Calculated properties

Crystal, Symmetry, System, Theory, Remark, Result, observed
Ge5Si7, Cm, -, GFN1-xTB (tight binding), without LO-TO splitting, highest phonon wavenumber at q = 0 (without LO–TO splitting) 431 1/cm, -
CeS6Sr2W, P4/mmm, under an applied pressure of 4 GPa, PBE, doubtful, "near-Fermi-level density of states (DOS, window half-width ≈ 0.2 eV) 0.425 states/eV per atom; largest on-site spin moment 0.000 μ_B", -
Ni2In-type Cu2In, -, under an applied pressure of 7.5 GPa, optB88-vdW, -, "near-Fermi-level density of states (DOS, window half-width ≈ 0.2 eV) 0.185 states/eV per atom", -
As2In7P4Sb, Cm, -, SevenNet-l3i5 (machine-learned potential), -, arithmetic mean of the Voigt and Reuss shear moduli 26.19 GPa; isotropic Young's modulus in the Voigt–Reuss–Hill (VRH) scheme 66.95 GPa; isotropic Poisson ratio (VRH) 0.278; empirically predicted hardness HV 3.955 GPa; vL (polycrystal) 4.142 km/s; transverse sound velocity vt of the polycrystalline aggregate 2.297 km/s, -
Al2AsP, Ima2, -, GFN1-xTB (tight binding), doubtful: it includes the strain energy of another functional's geometry, ΔE relative to the P-4m2 configuration 1.322 meV/atom, -
indium monosulfide, -, "nanosheet, -1.2% uniaxial strain along the shortest lattice vector", r2SCAN, -, ionization potential (IP) 6.7 eV, -
Al3InN4, I4/mmm, -, HSE06@PBE, -, computed bandgap 3.5 eV, -
fcc cobalt, -, spin-paired calculation, TPSS, -, density of states at the Fermi level 2.168 states/eV per atom; average band velocity magnitude at EF 3.190 10⁵ m/s, -
Cs2I6PbSn, P4/m, -, revPBE+D3(BJ), -, computed bandgap 0.6 eV, "CsPb0.5Sn0.5I3 (alloy, Pnma): band gap 1.34 eV (film, optical absorption)"
Bi2GeSe2Te2, -, nanosheet, r2SCAN, doubtful: it includes the strain energy of another functional's geometry, formation energy from the elements -0.2 eV per atom, -
P3Ru2, P6_3/mmc, -, MACE-MPA-0 (machine-learned potential), -, average volume per atom 15 Å³ per atom, -
CGe3Si3Sn, Pm, -, optB88-vdW, -, "near-Fermi-level density of states (DOS, window half-width ≈ 0.2 eV) 0.137 states/eV per atom", -
AsNa6PS4Se4, P1, "(001) in-plane biaxial strain of +1%, no out-of-plane cell relaxation", PBEsol, -, CBM effective mass 0.51 m_0, -
F3Fe2O, Cmcm, -, PBE, not the ground state, largest on-site spin moment 3.953 μ_B, -
L10 FeNi, P4/mmm, -, optB88-vdW, -, average volume per atom 11 Å³ per atom, volume 11.49 Å³/atom (diffraction)
AlAsInSb, Pmm2, "(100) in-plane biaxial strain of +3%, no out-of-plane cell relaxation", PBE, -, avg. in-plane stress (+ = tension) 2.990 GPa, -